DFT results

r²SCAN predicts that Li3MgNiO2F3 (P2/m) has a maximum local magnetic moment of 1.60 Bohr magnetons, a saturation magnetization of 0.00 T and an energy of the lowest non-ferromagnetic order relative to the ferromagnetic state of -79 meV per magnetic atom.
HSE gives β-lithium orthovanadate a calculated bandgap of 5.75 eV. Measurements on it find an optical gap of 3.87 eV (single crystal, UV-visible transmission edge).
r²SCAN gives Au3Sn2Si3P6(1 1 0) surface (I-43m) a γ_surf of 0.76 J/m2.
r²SCAN predicts that Ni3InGe2 (P6/mmm) has a formation energy of -0.27 eV/atom.